{"formula": "In3AsS3", "sg": "P21/m", "xc": "PBEsol", "mean radius of the first coordination shell around the indium site [Å]": 2.762}
{"formula": "tetragonal AgAlS2", "sg": "#84", "xc": "PBEsol", "V/N [A^3/atom]": 26, "experimental value": "AgAlS2 (P3m1): volume 18.14 Å³/atom (diffraction)"}
{"formula": "AuPd2CuSn2", "sg": "P3m1", "case": "-0.5% uniaxial strain along [1-100]", "xc": "PET-OMat-S (machine-learned potential)", "V/N [A^3/atom]": 18}
{"formula": "orthorhombic Hf2WTiO8", "sg": "#21", "xc": "HSE06", "highest spin magnetic moment among all atomic sites [Bohr magnetons]": 1.424}
{"formula": "trigonal In2Al4N5Sb", "sg": "#156", "xc": "SCAN+rVV10", "electronic DOS in a window of about ±0.4 eV centered on the Fermi energy [states/eV per atom]": 0.113}
{"formula": "MoIrRh3Ni3", "sg": "P-4m2", "xc": "LDA", "calculated band gap [eV]": 0.0}
{"formula": "CoPd2PtNi4", "sg": "P4/mmm", "xc": "SevenNet-l3i5 (machine-learned potential)", "remark": "without LO-TO splitting", "maximum zone-center phonon frequency (no LO-TO splitting) [cm-1]": 230}
{"formula": "monoclinic PbH4", "sg": "#15", "case": "at a pressure of 2 GPa", "xc": "r²SCAN-L", "remark": "doubtful", "m_h* (harmonic average over directions) [m_e]": 0.979}
{"formula": "monoclinic Zr4FeNiSb2", "sg": "#6", "xc": "PBEsol+DMFT", "maximum dynamically screened moment of a d shell in the paramagnetic state [Bohr magnetons]": 0.335, "max. instantaneous d moment [Bohr magnetons]": 1.806, "quasiparticle mass renormalization": 1.151}
{"formula": "tetragonal YRh2B2C", "sg": "#139", "case": "at a pressure of 10 GPa", "xc": "r2SCAN", "a [Å]": 3.715, "c lattice constant [Å]": 10.20, "density ρ [g/cc]": 7.746, "⟨d_NN⟩ [Å]": 1.892, "d_min(Rh–first shell) [Å]": 2.145, "distance from rhodium to the furthest atom in its first coordination sphere [Å]": 2.145}
{"formula": "orthorhombic NbWRuCu5", "sg": "#25", "xc": "TPSS", "remark": "doubtful: the average over energy may be far from the value at the Fermi level itself, and can even change the other way", "electronic DOS in a window of about ±0.2 eV centered on the Fermi energy [states/eV per atom]": 1.015}
{"formula": "trigonal In3Ag2Co2Sb3", "sg": "#156", "case": "-1.2% uniaxial strain parallel to [1-100]", "xc": "HSE06", "V/N [A^3/atom]": 21}
{"formula": "Cl", "sg": "Cmce", "xc": "LDA", "remark": "doubtful: it relaxed to a cell whose proportions differ from the given one's by over 8%", "V/N [A^3/atom]": 22, "experimental value": "volume 29.12 Å³/atom (160 K, diffraction)"}
{"formula": "tetragonal Ti4TaAl5", "sg": "#123", "case": "-1.6% equibiaxial strain in (001)", "xc": "PBEsol", "V/N [A^3/atom]": 16}
{"formula": "monoclinic Rh2Au4In7Sn", "sg": "#6", "xc": "LDA", "electronic DOS in a window of about ±0.4 eV centered on the Fermi energy [states/eV per atom]": 0.390}
{"formula": "TaNbMn2Ni4", "sg": "P4/mmm", "case": "+1% uniaxial strain along [001]", "xc": "PBEsol", "electronic DOS in a window of about ±0.2 eV centered on the Fermi energy [states/eV per atom]": 0.688, "spin polarization ratio near the Fermi energy [%]": -29.35, "highest spin magnetic moment among all atomic sites [Bohr magnetons]": 2.086, "E(ε) − E(0) [meV atom⁻¹]": 0.820, "uniaxial stress (+ tensile, − compressive) [GPa]": 2.500}